tetragonal Ba3In2O6 in I4/mmm, under uniaxial strain of +2.4% in the [001] direction, other dimensions fixed by hybrid DFT (HSE06) => calculated smallest direct gap 2.899 eV
tetragonal FeCo2PdNi4 in P-4m2 by MACE-MPA-0 (machine-learned potential) => shear modulus (Hill average) 95.41 GPa, Young's modulus (Hill average) 246.0 GPa, elastic constant C11 275.9 GPa, elastic constant C12 149.4 GPa, elastic constant C13 155.6 GPa, elastic constant C33 278.2 GPa
Pt10HgPbSi2 in Pmmm, -1% biaxial strain in the (100) plane by DFT (PBEsol) => longest distance from Pt to its first shell of neighbours 2.924 Å, strain normal to the (100) plane 1.300 %
tetragonal Fe2Co2Au3 in I4mm by PET-OMat-S (machine-learned potential) => lowest optical phonon at the zone centre (negative if imaginary) 45.84 cm⁻¹
cubic Hf3VN4 in Pm-3m by MACE-MPA-0 (machine-learned potential) => formation energy -1.6 eV per atom
orthorhombic YScInN3 in Imm2 by DFT (r2SCAN) => volume 13 Å³ per atom
monoclinic YInGaN3 in C2/m, under an applied pressure of 12 GPa by LAK => hole mass (harmonic mean over directions) 0.654 m_e
monoclinic Hf4TiN5 in C2/m by PET-OMAD-S (machine-learned potential) => formation energy -1.9 eV per atom
AlB2-type hafnium diboride in P6/mmm by rev-vdW-DF2 => density of states within about 0.2 eV of the Fermi level 0.101 states/eV per atom
alpha-LiAlO2 in R-3m, +2.4% biaxial strain in the (0001) plane by GW (G0W0@PBE) => calculated smallest direct gap 8.611 eV
orthorhombic HfZrGe2O8 in Pmm2 by SevenNet-l3i5 (machine-learned potential) => formation energy -2.2 eV per atom
monoclinic Sc2AlBN4 in Pm by DFT (PBEsol) (remark: doubtful: the gap is so narrow that the bands may be inverted) => mean electron effective mass 0.53 electron masses
Al2In2BiAs2Sb in Pmm2 by PET-OMat-S (machine-learned potential) => volume 30 Å³ per atom
trigonal HfZr3Se8 in P-3m1 by GFN1-xTB (tight binding) (remark: doubtful: it relaxed to a cell whose proportions differ from the given one's by over 8%) => lowest optical phonon at the zone centre (negative if imaginary) 39.14 cm⁻¹
SrFe2P4O14 in P-1 by PBE+U => formation energy -2.6 eV per atom
monoclinic CuZr in Cm, -1% (010) biaxial strain by DFT (PBEsol) => density of states within about 0.2 eV of the Fermi level 1.000 states/eV per atom, energy relative to the unstrained cell 2.090 meV/atom, mean in-plane stress, positive in tension -1.920 GPa
monoclinic AgGaSSe in Pm, -1.5% (010) biaxial strain by PBE+D3(BJ) (remark: doubtful) => density of states within about 0.2 eV of the Fermi level 0.347 states/eV per atom, energy relative to the unstrained cell 3.309 meV/atom
monoclinic Cu2InGaO4 in P2/m by DFT (LDA) => lowest optical phonon at the zone centre (negative if imaginary) 40.47 cm⁻¹
L10 TaIr by PET-OMat-S (machine-learned potential) => volume 16 Å³ per atom [experiment: TaIr (Pmma): volume 15.47 Å³/atom (diffraction)]
tetragonal Pb2NbSnO6 in P4/mmm by MACE-MPA-0 (machine-learned potential) => lowest optical phonon at the zone centre (negative if imaginary) -83.15 cm⁻¹
Cu2MnGaSe4 in I-4 by MACE-MPA-0 (machine-learned potential) => volume 23 Å³ per atom
Li2CuBi in Fm-3m by DFT (PBEsol) => density 7.241 g/cm³, mean distance to the nearest neighbour 2.773 Å, lattice constant a 6.405 Å, mean distance from the Bi site to its 8 nearest neighbours 2.773 Å
NbPbSi2Ge4 in Pm by DFT (PBE) => volume 22 Å³ per atom
monoclinic TiPt3Si4 in Pm by r2SCAN+rVV10 => density of states within about 0.2 eV of the Fermi level 0.497 states/eV per atom